First-principles data

Task: estimate the DFT (PBEsol) result for trigonal In2GaP3 (P3m1, no. 156).
Answer: calculated smallest direct gap 0.535 eV

Q: What does LAK give for rhombohedral Ga5PAs2Sb2 (11-20) (R3m, no. 160) (4.1 Å thin film)?
A: The calculated smallest direct gap is 1.988 eV.

Task: estimate the HSE06@PBE result for an atomically thin sheet of hexagonal BN (P-6m2, no. 187) (4-layer).
Answer: calculated smallest direct gap 5.811 eV
In the lab, BN (hexagonal (h-BN), P63/mmc) shows a smallest direct gap of 6.45 eV (film, doped, 300 K, photocurrent excitation spectroscopy).

Q: What does PBE0@PBE give for orthorhombic YF3 (010) (Pnma, no. 62) (3.5 Å thin film)?
A: The calculated smallest direct gap is 9.865 eV.

Task: estimate the PBE0@PBE result for orthorhombic AlTaO4 (010) (Pbcn, no. 60) (11.3 Å thin film).
Answer: calculated smallest direct gap 6.133 eV

Task: estimate the r2SCAN+D3(BJ) result for an atomically thin sheet of monoclinic Zr2SSe3 (Cm, no. 8) (2-layer).
Answer: calculated smallest direct gap 0.878 eV

Task: estimate the HSE06@PBE result for a sheet of Si4H.
Answer: calculated smallest direct gap 2.379 eV

Task: estimate the HSE06+D3(BJ) result for the (10-11) surface of ilmenite-type NaNbO3 (R-3) (8.9 Å film).
Answer: calculated smallest direct gap 5.467 eV
Experiment gives bulk NaNbO3 (Pbcm) a smallest direct gap of 4.45 eV (295 K, spectroscopic ellipsometry).

Task: estimate the DFT (LDA) result for trigonal MgZnSe2 (P3m1, no. 156).
Answer: calculated smallest direct gap 1.441 eV

Task: estimate the HSE06@PBE result for a film, in (100) orientation, of Ga2PAs (~8 Å slab cut parallel to {11-20} of the hexagonal parent structure, with N occupying the outermost As sites).
Answer: calculated smallest direct gap 2.118 eV

Task: estimate the PBE0@PBE result for wurtzite ZnO (10-10) (P63mc, no. 186) (8.5 Å thin film).
Answer: calculated smallest direct gap 3.365 eV
When bulk ZnO (hexagonal, P63mc) is measured, the band gap is 3.3 eV.

Task: estimate the DFT (LDA) result for monoclinic PtPdSe2S2 (P21/c, no. 14).
Answer: calculated smallest direct gap 0.580 eV

Q: What does HSE06@PBE give for the (11-20) surface of GaBP2 (P3m1) (5.2 Å film)?
A: The calculated smallest direct gap is 1.069 eV.

Q: What does HSE06@PBE give for the (110) surface of zinc-blende ZnSe (F-43m) (6.1 Å film)?
A: The calculated smallest direct gap is 2.867 eV.
When bulk ZnSe (sphalerite, F-43m) is measured, the band gap is 2.58 eV (at Γ).

Q: What does HSE06@PBE give for cinnabar HgTe (10-10) (P3121, no. 152) (6.5 Å thin film)?
A: The calculated smallest direct gap is 1.262 eV.
Experiment gives bulk HgTe (zincblende, F-43m) a band gap of 0.0 eV (298 K, zero-gap, direct).

Q: What does DFT (LDA) give for orthorhombic Cd2SnO4 (010) (10.0 Å thin film)?
A: The calculated smallest direct gap is 0.682 eV.

Task: estimate the vdW-DF-cx result for monoclinic WMo2S6 (Cm, no. 8).
Answer: calculated smallest direct gap 0.965 eV

Q: What does optB88-vdW give for VAsO5 (Pmn21)?
A: The calculated smallest direct gap is 1.725 eV.

Q: What does DFT (PBEsol) give for tetragonal SnSiO4 (I-4, no. 82)?
A: The calculated smallest direct gap is 3.562 eV.

Task: estimate the hybrid DFT (HSE06) result for monoclinic HfZrO4 (010) (P21/m, no. 11) (5.4 Å thin film).
Answer: calculated smallest direct gap 4.614 eV

Task: estimate the HSE06@PBE result for tetragonal KAlTe2 (101) (I4/mcm, no. 140) (5.3 Å thin film).
Answer: calculated smallest direct gap 3.132 eV

Q: What does DFT (LDA) give for a film, in (11-20) orientation, of Hg2Zn3S5 (roughly 8 angstroms thick, using the ordered phase's crystallographic axes, outermost sulfur atoms replaced by tellurium)?
A: The calculated smallest direct gap is 1.517 eV.

Task: estimate the HSE06+D3(BJ) result for the (110) surface of gamma-CuI (F-43m) (6.3 Å film).
Answer: calculated smallest direct gap 2.685 eV
When bulk CuI (sphalerite, F-43m) is measured, the band gap is 2.95 eV (298 K, direct).

Q: What does RPBE give for orthorhombic BaS2 (001) (Cmcm, no. 63) (15.0 Å thin film)?
A: The calculated smallest direct gap is 1.714 eV.